First-principles data

(103) Nb3C2 surface (Fddd)
functional: r²SCAN
vacuum work function: 3.81 eV

SnZnNi3FeTi2 (R3m)
functional: r²SCAN
ΔH_f: -0.33 eV atom⁻¹

pyrochlore Y2Ti2O7 (Fd-3m)
functional: r²SCAN
mass per unit volume: 4.98 g cm⁻³
energy relative to competing phases: 9 meV per atom
energy of cohesion: 7.05 eV atom⁻¹
measured: density 5.03 g/cm³ (pyrochlore, directly measured density)

Y2Ca3Sb4 (I4/mmm)
functional: r²SCAN
net spin moment: 0.00 μB/atom

Nb3TiGa3Sr5O18 (P3)
functional: r²SCAN
atomic volume: 12.3 Å^3/atom

Ni5N (I4/m), double counting: fixed, bands: r2scan, kelvin: 600
functional: r2SCAN+DMFT at 600 K with a fixed double counting, paramagnetic
E_g (DMFT, paramagnetic): 0.0 eV
maximum persistent local magnetic moment along one axis in the paramagnetic state (DMFT): 0.10 μ_B
largest equal-time local moment ⟨m_z²⟩^(1/2) from dynamical mean-field theory (DMFT): 1.04 μ_B

Ta2ZrGe3 (P21/c)
functional: r²SCAN
mass per unit volume: 10.56 g cm⁻³
energy relative to competing phases: 66 meV per atom
energy of cohesion: 6.04 eV atom⁻¹
N(E_F): 0.32 per eV per atom

Au2PtCs4 (I-42d)
functional: HSEsol
atomic volume: 40.4 Å^3/atom

Nb2Sr3As4 (Pmc21)
functional: r²SCAN
mass per unit volume: 5.16 g cm⁻³
energy relative to competing phases: 91 meV per atom
energy of cohesion: 4.32 eV atom⁻¹
N(E_F): 0.56 per eV per atom

palladium metaarsenate (PdAs2O6) (P-31m)
functional: r²SCAN
bulk modulus K: 167 GPa

La3Y2Si5 (Pnma)
functional: r²SCAN
remark: the magnetic order is undecided
max. atomic moment: 0.14 μ_B
μ_0M_s: 0.05 T
magnitude of the spin polarisation of the Fermi-level density of states: 11 %

SnPdRh (Pnma)
functional: r²SCAN
net spin moment: 0.00 μB/atom

TiVN2 (Pmmn), (102) surface
functional: r²SCAN
γ_surf: 1.51 J/m²

CoKO2 (I-42d)
functional: r2SCAN+U
max. atomic moment: 2.74 μ_B
μ_0M_s: 0.00 T
energy gain of the FM state over the most stable alternative spin configuration: -275 meV per magnetic atom

α-niobium oxyphosphate
functional: r²SCAN
atomic volume: 12.1 Å^3/atom
measured: volume 11.97 Å³/atom (298 K, diffraction)

Ba4CoS5 (P21/c)
functional: r²SCAN
max. atomic moment: 2.05 μ_B
μ_0M_s: 0.00 T
energy gain of the FM state over the most stable alternative spin configuration: -185 meV per magnetic atom